Simulation summary

When monoclinic Zn2Mg2SrO5 in C2/m, monoclinic is calculated with r2SCAN meta-GGA, the volume is 11 Å³/atom. When triclinic Co6W3Ta in P1, triclinic is calculated with r2SCAN meta-GGA, the volume is 13 Å³/atom. When tetragonal ZnRu5Nb4 in P4/mmm, tetragonal is calculated with MACE-MPA-0 (machine-learned potential), the volume is 16 Å³/atom. We ran r2SCAN meta-GGA on orthorhombic Al2NiPd6 in Fmmm, orthorhombic and found that its volume is 14 Å³/atom. When trigonal ZnCd2Se3 in P3m1, trigonal is calculated with Stillinger-Weber (force field), the volume is 26 Å³/atom. We ran PET-OMAD-S (machine-learned potential) on monoclinic AlIn2P2Sb in Cm, monoclinic and found that its volume is 26 Å³/atom. When cubic InCu2Zr in Fm-3m, cubic is calculated with r²SCAN+SOC, the volume is 16 Å³/atom. Experiment gives it a volume of 16.15 Å³/atom (diffraction). When orthorhombic TaGaO4 in Pna2_1, orthorhombic is calculated with MACE-MPA-0 (machine-learned potential), the volume is 11 Å³/atom.